With r2SCAN+D4, we obtain for GaSbTe in Pbam a formation energy from the elements of -0.3 eV atom⁻¹.
Calculations on GdBi17Te17Se18S in #8 with r2SCAN+rVV10 yield a formation energy from the elements of -0.3 eV atom⁻¹.
With r2SCAN+rVV10, we obtain for BeTe in #136 a formation energy from the elements of -0.4 eV atom⁻¹.
With rev-vdW-DF2, we obtain for AuI in Cmcm a formation energy from the elements of 0.2 eV atom⁻¹. In experiments on AuI (P42/ncm), the formation enthalpy is 0 eV/atom (powder, 298.15 K, evaluated thermochemical table).
Calculations on Al32SbN31 in #215 with r2SCAN meta-GGA yield a formation energy from the elements of -1.5 eV atom⁻¹.
Calculations on Cs23AlTh12Se36 in #8 with HSEsol yield a formation energy from the elements of -1.7 eV atom⁻¹.
Calculations on CaZn(CO3)2 in #53 with PBE0 yield a formation energy from the elements of -1.9 eV atom⁻¹.
With r2SCAN meta-GGA, we obtain for Cd2Rh2O7 in #227 a formation energy from the elements of -1.0 eV atom⁻¹.
With r2SCAN+rVV10, we obtain for LiGaTe2 in #33 a formation energy from the elements of -0.7 eV atom⁻¹.
With r2SCAN meta-GGA, we obtain for NaRhSn in #129 a formation energy from the elements of -0.4 eV atom⁻¹.
Calculations on Cs7TlSbTe4F23 in #1 with r2SCAN+rVV10 yield a formation energy from the elements of -2.5 eV atom⁻¹.
Calculations on ThNi3 in P63/mmc with r2SCAN meta-GGA yield a formation energy from the elements of -0.3 eV atom⁻¹.
Calculations on m-LaNbO4 with r2SCAN meta-GGA yield a formation energy from the elements of -3.4 eV atom⁻¹.
With DFT (PBEsol), we obtain for BaTi2O5 in #5 a formation energy from the elements of -3.2 eV atom⁻¹.
Calculations on CsAs3O6 in #2 with HSE06 hybrid DFT yield a formation energy from the elements of -1.4 eV atom⁻¹.
Calculations on Mg2HfSn3I14 in #1 with HSE06 hybrid DFT yield a formation energy from the elements of -0.9 eV atom⁻¹.
With r2SCAN meta-GGA, we obtain for Sn3VMo3SbO16 in Cmm2 a formation energy from the elements of -1.9 eV atom⁻¹.
With r2SCAN meta-GGA, we obtain for PaCo5H2 in Cmmm a formation energy from the elements of 0.0 eV atom⁻¹.
With r2SCAN+rVV10, we obtain for ThSbF in #109 a formation energy from the elements of -2.5 eV atom⁻¹.
With r2SCANh, we obtain for YFe2O5 in #55 a formation energy from the elements of -2.4 eV atom⁻¹.
With HSE06 hybrid DFT, we obtain for Ca3AuV12O32 in #1 a formation energy from the elements of -2.5 eV atom⁻¹.
Calculations on MoTe in P63/m with r2SCAN meta-GGA yield a formation energy from the elements of -0.3 eV atom⁻¹.
With r2SCAN meta-GGA, we obtain for AlHf6Ge13O38(AsO4) in #2 a formation energy from the elements of -2.4 eV atom⁻¹.
With r2SCAN meta-GGA, we obtain for Zr2GeO6 in #88 a formation energy from the elements of -3.1 eV atom⁻¹.
Calculations on Pm2SeO6 in #14 with r2SCAN meta-GGA yield a formation energy from the elements of -2.5 eV atom⁻¹.
Calculations on Bi2ZnO4 in #62 with r2SCAN+rVV10 yield a formation energy from the elements of -1.3 eV atom⁻¹.
With r2SCAN+rVV10, we obtain for SnSe2 in R-3m a formation energy from the elements of -0.4 eV atom⁻¹. Experiment gives SnSe2 (P-3m1) a formation enthalpy of -120 kJ/mol (298 K, thermochemical tables).
With r2SCAN+rVV10, we obtain for K2La5In2Te6 in #186 a formation energy from the elements of -1.6 eV atom⁻¹.
Calculations on GdMnBi2 in #129 with r2SCAN meta-GGA yield a formation energy from the elements of -0.5 eV atom⁻¹.
With r2SCAN meta-GGA, we obtain for CuGa2AsSe2 in #119 a formation energy from the elements of -0.5 eV atom⁻¹.
With r2SCAN meta-GGA, we obtain for HfB2O5 in #14 a formation energy from the elements of -3.0 eV atom⁻¹.
Calculations on CaBe5N4 in #82 with r2SCAN meta-GGA yield a formation energy from the elements of -1.1 eV atom⁻¹.